Within B1WC, chalcopyrite CdGeAs₂ (uniaxially strained by -3% along [110]) is found to have a computed smallest direct gap of 0.547 eV. Experiment gives unstrained CdGeAs2 (I-42d) a band gap of 0.57 eV.
Within SOGGA11-X, monoclinic YSc₃O₈ (Cm, no. 8) is found to have a computed smallest direct gap of 7.854 eV.
Within sX-LDA, rhombohedral ZnMg₃S₃Se (R3m, no. 160) (+1.5% (112̄0) biaxial strain) is found to have a computed smallest direct gap of 2.647 eV.
GaPO4 (I-4) was studied in SG4, where its computed smallest direct gap equals 5.146 eV. Measurements on GaPO4 (P3121) find a band gap of 7.1 eV.
Within vdW-DF2, rhombohedral Mg₄ZnS₅ (R3m, no. 160) (lattice parameters set to Mg₄ZnSe₅ values) is found to have a computed smallest direct gap of 1.692 eV.
rhombohedral K₂RbBiF₆ (R3, no. 146) (+1% (112̄0) biaxial strain) was studied in r2SCAN+D3(BJ)-ATM, where its computed smallest direct gap equals 5.345 eV.
tetragonal Zn₂STe (P4̄m2, no. 115) (uniaxially strained by +1.6% along [001]) was studied in DD-PBE0, where its computed smallest direct gap equals 1.730 eV.
Cd5ZnTe6 (P3m1) was studied in GW (G₀W₀@r2SCAN), where its computed smallest direct gap equals 1.662 eV.
Within hybrid DFT (HSE06), triclinic Bi₅SbWO₁₂ (P1, no. 1) ((010) plane strained biaxially by +4.5%, remaining dimensions unchanged) is found to have a computed smallest direct gap of 3.573 eV.
Within hybrid DFT (HSE06), monoclinic Sr₃VO₄ (P2/c, no. 13) is found to have a computed smallest direct gap of 3.037 eV and a largest spin moment on one atom of 2.476 μB.
monoclinic ZnV₂O₆ (C2, no. 5) ((100) plane strained biaxially by +1.5%, remaining dimensions unchanged) was studied in hybrid DFT (HSE06), where its computed smallest direct gap equals 4.168 eV. In the lab, unstrained ZnV2O6 (C2/m) shows a smallest direct gap of 2.6 eV (powder, diffuse reflectance).
trigonal CdBe₇S₅Se₃ (P3m1, no. 156) (+0.5% (0001) biaxial strain) was studied in DFT (LDA), where its computed smallest direct gap equals 1.915 eV.
Within TPSS, tetragonal BeS (P4₂/mnm, no. 136) (uniaxially strained by +0.5% along [001]) is found to have a computed smallest direct gap of 4.175 eV.
monoclinic W₃MoS₄O₄ (Pm, no. 6) (uniaxially strained by -3% along [100]) was studied in optB88-vdW, where its computed smallest direct gap equals 1.207 eV.
SrSc2TiO6 (P-3m1) was studied in hybrid DFT (HSE06), where its computed smallest direct gap equals 3.506 eV.
rhombohedral CdSe (R3m, no. 160) was studied in DFT (r2SCAN), where its computed smallest direct gap equals 1.090 eV. Experiment gives CdSe (hexagonal, P63mc) a band gap of 1.7 eV.
C2BrNO (P-1) was studied in r2SCAN+D3(BJ), where its computed smallest direct gap equals 3.241 eV.
triclinic Sr₂Ga₂Si₂PN₅ (P1, no. 1) was studied in DSH, where its computed smallest direct gap equals 3.930 eV.
Within DD-r2SCANH, CsInTe2 (I-4m2) is found to have a computed smallest direct gap of 1.828 eV.
orthorhombic KYLuF₇ (Amm2, no. 38) was studied in AK13, where its computed smallest direct gap equals 8.073 eV.
Within DD-r2SCANH, hexagonal NaBrF₂ (P6₃/mmc, no. 194) (under uniaxial strain of -1.5% in the [0001] direction, other dimensions fixed) is found to have a computed smallest direct gap of 5.697 eV.
trigonal TiZr₃SSe₇ (P3m1, no. 156) was studied in HSEsol, where its computed smallest direct gap equals 0.858 eV.
Within sX-LDA, In3Al2P4As (R3m) is found to have a computed smallest direct gap of 1.413 eV.
Within DFT (LDA), CdZn4S5 (R3m) is found to have a computed smallest direct gap of 1.295 eV. Experimentally, CdZn4S5 (alloy, F-43m) has a band gap of 3.25 eV (film, 190 nm, optical absorption).
Within GLLB-SC, orthorhombic Be₂PN₃ (Cmc2₁, no. 36) is found to have a computed smallest direct gap of 7.994 eV.
Within r2SCAN+D3(BJ), LuSbI6 (C2) (+1% biaxial strain in the (001) plane) is found to have a computed smallest direct gap of 2.790 eV.
Within hybrid DFT (HSE06), tetragonal Sc₃InN₄ (P4/mmm, no. 123) (under uniaxial strain of +1.5% in the [001] direction, other dimensions fixed) is found to have a computed smallest direct gap of 1.410 eV.
Mg2CdZnSe2S2 (C2) was studied in vdW-DF, where its computed smallest direct gap equals 1.914 eV.
Within r2SCAN+SOC, tetragonal AgCuHgGeSe₄ (I4̄, no. 82) (+1% (100) biaxial strain) (remark: doubtful: the gap is so narrow that the bands may be crossed or inverted) is found to have a computed smallest direct gap of 0.033 eV.
Within GW (G₀W₀@r2SCAN), MgGa2Se4 (P-42m) is found to have a computed smallest direct gap of 2.731 eV. As measured, MgGa2Se4 (defect chalcopyrite-like, tetragonal, I-4) has a band gap of 2.96 eV (powder, 300 K, UV-Vis-NIR diffuse reflectance).
orthorhombic PtSiS (Pca2₁, no. 29) (under 10 GPa pressure) was studied in r2SCAN-L, where its computed smallest direct gap equals 1.956 eV.
cubic NaAg₃SiSe₄ (P4̄3m, no. 215) (lattice parameters set to NaAg₃TiSe₄ values) was studied in GW (G₀W₀@HSE06), where its computed smallest direct gap equals 1.821 eV.